First-principles data

crystal  symmetry  system  measured  functional  result
Sr(HF)2(HF2)F  P1  gap: G0W0, wavelength: 150, thickness: 500  -  r2SCAN with independent particles and G0W0's gap, at 150 nm  n at 150 nm (for ħω < direct E$_g$) 1.38; birefringence at 150 nm (if below the direct band gap) 0.054
Fe6SnGe  P4/mmm  -  -  r2SCAN, from the Fermi surface  mean intraband plasma frequency 5.23 eV
GeS  Cmcm, #63  -  GeS (Pnma): volume = 20.48 Å³/atom (diffraction)  r2SCAN+rVV10  cell volume per atom 20.1 Å3/atom
CeThN$_2$Te  Cmmm, #65  -  -  Boltzmann equation in r2SCAN  mean κ$_{lat}$ at T = 300 K obtained by solving the phonon Boltzmann equation with r2SCAN force constants 6.26 W m-1 K-1